DFT results

r2SCAN predicts that NiAu2Sn4 (space group C2/m) has an a of 12.73 Å, a cell parameter along the b axis of 4.131 Å, a lattice parameter c of 6.834 Å, a ρ_calc of 10.08 g/cm³, a ⟨d_NN⟩ of 2.659 Å and a ∠(a, c) of the conventional cell of 121.8 degrees. HSE06 gives orthorhombic Na3BaCa2Sb2Bi (space group Amm2, No. 38) a theoretical band-gap energy of 1.26 eV. HSE06 gives the (110) surface plane of tetragonal TaNi4Al5 (space group P4/mmm, No. 123) (8.0 Å thin film) a work function Φ of 4.65 eV. PBEsol gives tetragonal Ta8W (space group I4/mmm, No. 139) a min. optical phonon freq. at Γ (imag. as negative) of 81.75 cm^-1. SevenNet-l3i5 (machine-learned potential) predicts that hexagonal RhNi3 (space group P63/mmc, No. 194) has a ΔE_f of 0.03 eV/atom. r2SCAN predicts that rhombohedral CaCu2Si (space group R-3m, No. 166) has an a of 4.088 Å, a lattice parameter c of 14.84 Å, a ρ_calc of 4.530 g/cm³, a ⟨d_NN⟩ of 2.511 Å and a shortest interatomic distance of 2.393 Å. PBEsol gives a (110) film of Ta4VMo (with a thickness of about 9 Å) a density of states within about 0.2 eV of the Fermi energy of 1.064 states/eV per atom. WC predicts that the (100) surface plane of orthorhombic KLi2Sb (space group Pmmn, No. 59) (14.2 Å thin film) (remark: doubtful: it includes the strain energy of another functional's geometry) has an E_surf of 0.52 J m⁻². N12 gives Ge_C in tetragonal Al2CO (space group P-4m2, No. 115) (1/8 substitution) a theoretical occupied-unoccupied gap of 0.137 eV. r2SCAN+SOC gives the (010) surface plane of orthorhombic ScZr5Rh6 (space group Cmmm, No. 65) (6.9 Å thin film) a density of states within about 0.2 eV of the Fermi energy of 0.597 states/eV per atom. PBEsol predicts that Ga substituting for Sn in MgSnN2 (space group I-42d) (1 in 8) has a theoretical widest band gap in the vicinity of the Fermi level of 1.129 eV and a theoretical occupied-unoccupied gap of 0.000 eV. In experiments on undoped MgSnN2 (alloy, Fm-3m), the band gap is 2.3 eV. HSE06 gives rhombohedral V3Cr4 (space group R3m, No. 160) a density of states within about 0.2 eV of the Fermi energy of 0.512 states/eV per atom. PBEsol predicts that neutral H_i in tetragonal Ba2IrCuO6 (space group I4/m, No. 87) (vs. pure elements, 30 atoms/cell) (remark: not the ground state) has a ΔE_f of -0.98 eV. r2SCAN predicts that Se_Cl in rhombohedral Na3InCl6 (space group R-3, No. 148) (1/18 substitution) has a substitutional energy of 2.85 eV. r2SCAN-L gives neutral Vac_Ta (site 1 of 2) in rhombohedral Ta3V2C5 (space group R-3m, No. 166) (cell size N_atoms = 40) a density of states within about 0.4 eV of the Fermi energy of 0.365 states/eV per atom. r2SCAN+D3(BJ) gives rhombohedral ScInO (space group R-3m, No. 166) a theoretical band-gap energy of 0.00 eV. LDA gives S_O (site 4 of 6) in triclinic P2WO8 (space group P-1, No. 2) (1/32 substitution) (remark: doubtful: it includes the strain energy of another functional's geometry) a substitutional energy of 4.25 eV. PET-OMAD-S (machine-learned potential) predicts that S_Se (5-fold site) in triclinic Pd3Se4 (space group P-1, No. 2) (1/20 substitution) has a substitutional energy of 0.13 eV. r2SCAN+rVV10 gives neutral V_Te in a sheet of Ti2SiAsTe2 (cell size N_atoms = 24) (remark: doubtful) a work function Φ of 4.67 eV. optB88-vdW gives TiNbRh6In4 (space group I4/mmm) (remark: doubtful: it includes the strain energy of another functional's geometry) a ΔE_f of -0.42 eV/atom. SevenNet-l3i5 (machine-learned potential) gives cubic VCr2Mn (space group F-43m, No. 216) an atomic volume of 11.7 Å^3/atom. r2SCAN predicts that the (100) surface plane of tetragonal InGaAs2 (space group P-4m2, No. 115) (6.2 Å thin film) has a theoretical min. direct gap of 0.996 eV. When bulk Ga0.5In0.5As (alloy, F-43m) is measured, the band gap is 0.81 eV. vdW-DF-cx predicts that neutral Y_La in tetragonal MgLa2YO (space group P4/mmm, No. 123) (vs. pure elements, 30 atoms/cell) (remark: doubtful: it includes the strain energy of another functional's geometry) has a ΔE_f of 0.11 eV. PET-OMat-S (machine-learned potential) gives a neutral vanadium-on-Te antisite (site 5 of 5) in trigonal Mo2V2S3Te5 (space group P3m1, No. 156) (vs. pure elements, 36 atoms/cell) (remark: doubtful: it includes the strain energy of another functional's geometry) a ΔE_f of 1.76 eV. HSE06 gives Pd_Ir in hexagonal Ba3IrC3N3 (space group P63/m, No. 176) (1/4 substitution) a theoretical widest band gap in the vicinity of the Fermi level of 0.758 eV and a theoretical occupied-unoccupied gap of 0.000 eV. LDA predicts that hexagonal Co (space group P6/mmm, No. 191) has a density of states within about 0.2 eV of the Fermi energy of 0.852 states/eV per atom, an average Fermi velocity of 3.084 10⁵ m/s, a DOS spin polarization near E_F of -44.23 % and a highest spin magnetic moment among all atomic sites of 1.589 Bohr magnetons. In the lab, Co (P63/mmc) shows an ordered moment of 1.71 μB (powder, for Co). r2SCANh gives In substituting for Sn in Cs2SnCl3Br (space group I4mm) (1 in 5) a M_tot per cell of 1 Bohr magnetons and a highest spin magnetic moment among all atomic sites of 0.393 Bohr magnetons. PBEsol predicts that neutral V_Sn (next to 1 As and 5 Sb) in tetragonal Sn3Sb2As (space group I4/mmm, No. 139) (vs. pure elements, 30 atoms/cell) has a ΔE_f of 1.17 eV. r2SCAN predicts that trigonal MgZn3S2Te2 (space group P3m1, No. 156) has a theoretical widest band gap in the vicinity of the Fermi level of 0.573 eV and a theoretical occupied-unoccupied gap of 0.573 eV. BEEF-vdW gives the (101) surface of Mg3PtAu2 (space group P4/mmm) (12.1 Å film) (remark: doubtful) a density of states within about 0.2 eV of the Fermi energy of 0.321 states/eV per atom. r2SCAN gives cubic Cu3AsS4 (space group P-43m, No. 215) an a of 5.262 Å. PBEsol predicts that a (100) film of La2IrGe (thickness: approx. 11 Å, indexing: ordered cell) has a work function Φ of 3.31 eV.